When GeSc2SeTe3 in Imm2 (+1.5% uniaxial strain parallel to [001]) is calculated with DFT (PBEsol), the E(ε) − E(0) is 1.950 meV per atom and the uniaxial stress (tension positive) is 1.642 GPa.
When GeSb2Te4 in R3m (+3.6% shear strain between [1-100] and [11-20]) is calculated with rev-vdW-DF2, the average nearest-neighbor distance is 2.973 Å, the smallest first-neighbour distance of antimony is 2.992 Å and the longest Sb bond length in the first coordination shell is 3.218 Å.
When B2 KI (biaxially strained by +2.4% in the (110) plane) is calculated with PET-OMAD-S+D3(BJ) (machine-learned potential), the E(ε) − E(0) is 3.678 meV per atom and the mean in-plane stress (negative in compression) is 0.647 GPa.
When Ti3Co3SiGe2 in P-62m (P-62m order with 67% unlike pairs) is calculated with DFT (PBE), the crystal density is 6.759 g/cm^3 and the average nearest-neighbor distance is 2.448 Å.
We ran LAK on YGaAl2N4 in P-42m (-0.5% uniaxial strain parallel to [001]) and found that its theoretical electronic band gap is 2.72 eV.
We ran DFT (r2SCAN) on CuGaO2 in P63/mmc (on the lattice of CuAlO2) and found that its theoretical electronic band gap is 1.53 eV. Experimentally, unstrained CuGaO2 (delafossite) has an optical gap of 3.6 eV (direct absorption edge).
When Pb2FeNbO6 in Pmm2 is calculated with DFT (PBEsol) (remark: doubtful: it includes the strain energy of another functional's geometry), the heat of formation is -1.75 eV atom⁻¹.
We ran DFT (PBE) on BaFe8Cd3 in I41/amd and found that its largest local spin magnetic moment μ_spin is 2.600 Bohr magnetons.
When β-Li3N in P63/mmc (+1.5% biaxial strain in the (10-10) plane) is calculated with HSE06@PBE, the theoretical direct gap E_g,dir is 3.353 eV.
When trigonal Te (biaxially strained by +0.75% in the (11-20) plane) is calculated with PET-MAD-S 1.6+D3(BJ) (machine-learned potential), the V/N is 35.1 Å^3/atom. As measured, unstrained Te (P3121) has a volume of 34.00 Å³/atom (diffraction).
When M-YNbO4 is calculated with DFT (PBEsol), the smallest first-neighbour distance of oxygen is 1.855 Å and the longest O bond length in the first coordination shell is 1.928 Å.
We ran PBE+D3(BJ) on ordered InTe0.25Se0.25S0.5 in P3m1 and found that its a-axis lattice constant is 4.030 Å, its unit cell dimension c is 16.66 Å, its crystal density is 5.171 g/cm^3 and its average nearest-neighbor distance is 2.650 Å.
We ran PET-OMat-S (machine-learned potential) on Ta2NbSi6 in C222 (biaxially strained by +0.8% in the (100) plane) and found that its V/N is 14.9 Å^3/atom.
When Cu2NiCrF7 in Imma is calculated with PBE+U, the heat of formation is -2.11 eV atom⁻¹.
When FeNiP4 in P4/mmm is calculated with DFT (PBE), the heat of formation is -0.17 eV atom⁻¹.
When Si5C3Ge2 in Imm2 is calculated with DFT (r2SCAN), the a-axis lattice constant is 3.325 Å, the lattice constant b is 17.01 Å, the unit cell dimension c is 4.910 Å, the crystal density is 3.847 g/cm^3, the average nearest-neighbor distance is 2.012 Å and the smallest first-neighbour distance of germanium is 2.296 Å.